At the SevenNet-l3i5 (machine-learned potential) level, O₈Zn₂Zr₃ (space group No. 12) shows a volume of 13.3 Å³/atom. According to PET-OMat-S (machine-learned potential), Ge₂Ni₂U (space group No. 139) (+2% biaxial strain in the (100) plane) has a volume of 16.3 Å³/atom. As measured, unstrained Ge2Ni2U (I4/mmm) has a volume of 15.96 Å³/atom (diffraction). At the r²SCAN level, Li₂Pb₂Se₃ (space group No. 12) shows a shear modulus (Hill average) of 16.02 GPa, a Young's modulus (Hill average) of 39.09 GPa, a Poisson's ratio (Hill average) of 0.220, a longitudinal speed of sound in a polycrystal of 2.710 km/s and a transverse speed of sound in a polycrystal of 1.624 km/s. According to r²SCAN, Ni5In2 (space group Cccm) (-1.5% biaxial strain in the (001) plane) has a longest distance from In to its first shell of neighbours of 2.729 Å and a strain normal to the (001) plane of 1.621 %. At the HSE06@PBE level, GaLuO₃ (space group No. 12) shows a computed band gap of 5.10 eV. At the SevenNet-0 (machine-learned potential) level, GeIrLa₂ (space group No. 11) (remark: doubtful: it relaxed to a cell whose proportions differ from the given one's by over 8%; without LO-TO splitting) shows a highest zone-center phonon of 166 cm-1. At the HSEsol level, Ba₂NiPtSb₂ (space group No. 187) shows a magnetic moment of 0.05 μB/atom. According to WC, AuCuO₂Sb₂Se₂ (space group No. 115) has a computed band gap of 0.00 eV. At the MACE-MPA-0 (machine-learned potential) level, COSc₂ (space group No. 166) shows a formation energy of -1.83 eV/atom. According to PBEsol+DMFT, SSe₃TaV (space group No. 156) has a largest lasting moment of a d shell in the paramagnet of 0.658 μB, a largest instantaneous moment of a d shell of 1.968 μB and a mass enhancement of the quasiparticles of 1.473. At the GW (G₀W₀@PBEsol) level, hcp Al shows a computed band gap of 0.00 eV. As measured, Al (Fm-3m) has a band gap of 0 eV (a metal, no gap). According to GFN1-xTB (tight binding), spinel N₄Si₃ has a volume of 9.0 Å³/atom. Experiment gives N4Si3 (P63/m) a volume of 10.39 Å³/atom (150 K, diffraction). At the GGA-PBEsol level, B₃Ga₂N₅ (space group No. 8) (-0.75% biaxial strain in the (010) plane) shows a volume of 7.7 Å³/atom. According to rev-vdW-DF2, V2Pt3S5Se5 (space group P3m1) has a formation energy of -0.54 eV/atom. According to BEEF-vdW, Al₄CoPt₅ (space group No. 123) (remark: doubtful: it relaxed to a cell whose proportions differ from the given one's by over 8%) has a magnetic moment of 0.20 μB/atom. According to GGA-PBEsol, Cd3Al2O6 (space group R3m) has an elastic constant C33 of 305.6 GPa, an elastic constant C44 of 12.29 GPa and a Poisson's ratio (Hill average) of 0.425. At the HISS+SOC level, Al₈Ti (space group No. 139) shows a density of states within about 0.2 eV of the Fermi level of 0.422 states/eV per atom. At the GGA-PBEsol level, CoFeMnNi (space group No. 160) (+4.5% biaxial strain in the (0001) plane) shows a lattice constant a of 2.547 Å, a lattice constant c of 23.64 Å, a density of 8.563 g/cm³, a mean distance to the nearest neighbour of 2.437 Å, a shortest distance from Fe to its first shell of neighbours of 2.482 Å and a longest distance from Fe to its first shell of neighbours of 2.547 Å. According to MACE-MPA-0 (machine-learned potential), Ag₂In (space group No. 12) has a volume of 19.9 Å³/atom. At the GGA-PBEsol level, LaCoIn5 (space group P4/mmm) (+2.25% shear strain between [100] and [001]) shows a density of states within about 0.2 eV of the Fermi level of 0.384 states/eV per atom, an energy relative to the unstrained cell of 1.282 meV/atom and a shear stress of 0.812 GPa. At the GGA-PBEsol level, MoOs₃ (space group No. 59) shows a density of states within about 0.2 eV of the Fermi level of 0.769 states/eV per atom, a shear modulus (Hill average) of 233.5 GPa, a Young's modulus (Hill average) of 583.8 GPa, a Poisson's ratio (Hill average) of 0.250, a longitudinal speed of sound in a polycrystal of 5.998 km/s and a transverse speed of sound in a polycrystal of 3.464 km/s. At the HSE03 level, B₂GaInN₄ (space group No. 156) shows a computed smallest direct gap of 1.700 eV and a median energy of the optical transitions of 9.090 eV. According to GGA-PBEsol, Co₃Fe₃MnNi (space group No. 99) has a density of 8.538 g/cm³, a mean distance to the nearest neighbour of 2.426 Å, a lattice constant a of 2.819 Å, a lattice constant c of 11.21 Å and a mean distance from the Co site to its 12 nearest neighbours of 2.554 Å. At the HSE06+BSE level, InO₄V-III shows a binding energy of the lowest direct exciton of 1.133 eV, an energy of the lowest bright exciton of 3.870 eV and a refractive index at 589 nm with excitons of 2.073. According to PET-OMAD-S (machine-learned potential), CuPdZn₄ (space group No. 12) has a lowest optical phonon at the zone centre (negative if imaginary) of 106.4 cm⁻¹. According to sX-LDA, C₆H₁₄F₂N₂O₁₀Sn₂ (space group No. 2) (remark: doubtful) has a hole mass (harmonic mean over directions) of 2.739 m_e. According to SevenNet-l3i5 (machine-learned potential), Ga₂Ir₂ScSr (space group No. 164) has a formation energy of -0.67 eV/atom. At the HISS level, VCo3 (space group P63/mmc) (-3% biaxial strain in the (10-10) plane, other dimensions held) shows a computed band gap of 0.00 eV. At the r²SCAN level, Au₂Ga₂Mg₂Sc (space group No. 166) shows a density of states within about 0.2 eV of the Fermi level of 0.304 states/eV per atom. At the GGA-PBEsol level, Pb4SnSe2Te3 (space group R-3m) (+2.25% biaxial strain in the (0001) plane, other dimensions held) shows a computed band gap of 0.23 eV. At the r²SCAN level, Al₂InSb₃ (space group No. 44) (+1.5% shear strain between [010] and [100]) (remark: doubtful) shows an electron effective mass of 0.17 m_e. According to PET-MAD-S 1.6 (machine-learned potential), GaSe (space group No. 225) has a volume of 20.4 Å³/atom. In experiments on GaSe (P63/mmc), the volume is 24.13 Å³/atom (diffraction).